Formula  Symmetry  System  Theory  Result  expt.
monoclinic Y3Pt2Ni(100) slab  P21/m, monoclinic  film 10.9 angstroms in thickness  r²SCAN  work function 2.99 eV  -
monoclinic Sc4SnGeSe2  P2/m, monoclinic  -  LDA  density of states within about 0.4 eV of the Fermi level 0.361 states/eV per atom  -
cubic WN2  Fm-3m, cubic  -  TM  volume 9.9 Å³/atom  WN2 (R-3m): volume 13.18 Å³/atom (diffraction)
triclinic Ba2IrBiO6  P-1, triclinic  -  GGA-PBEsol  volume 15.0 Å³/atom  -